Calculated properties

According to BEEF-vdW, Ru₆CuRhAl₁₆ in C2/m, monoclinic (+2% equibiaxial strain in (001)) has a calculated band gap of 0.00 eV.
According to HSE06 hybrid DFT, Hf₂Mg₂C in R3̄m, rhombohedral has a calculated band gap of 0.00 eV.
According to M06-SX, HfPt2S2Se4 in Cm has a calculated band gap of 1.56 eV.
At the GGA-PBEsol level, TiVCu in Cmmm shows a calculated band gap of 0.00 eV.
At the HSE06 hybrid DFT level, Ba₂WO₅ in Pnma, orthorhombic (+1% equibiaxial strain in (001)) shows a calculated band gap of 4.30 eV. Measurements on unstrained Ba2WO5 (Pnma) find a band gap of 3.9 eV (powder, UV-vis diffuse reflectance).
At the HSE06 hybrid DFT level, K₂MnGeF₆ in R3̄, rhombohedral (+1% equibiaxial strain in (0001)) shows a calculated band gap of 4.15 eV.
At the BEEF-vdW level, La4AgAuPb4 in Cm shows a calculated band gap of 0.00 eV.
At the DD-r2SCANH level, InGa2Al3As6 in P3m1 (+0.8% uniaxial strain along [11-20]) shows a calculated band gap of 1.35 eV.
According to evGW@r2SCAN, In₂GaBNP₃ in P1, triclinic has a calculated band gap of 0.70 eV.
At the r2SCAN+rVV10 level, VW₃S₄Te₄ in P3m1, trigonal shows a calculated band gap of 0.00 eV.
At the r2SCAN meta-GGA level, Na₂AlF₅ in Immm, orthorhombic (at the lattice parameters of Ag₂AlF₅) shows a calculated band gap of 7.17 eV.
At the GW (G0W0@HSE06) level, GaInPAs in Pmm2, orthorhombic (at a pressure of 2 GPa) shows a calculated band gap of 1.53 eV.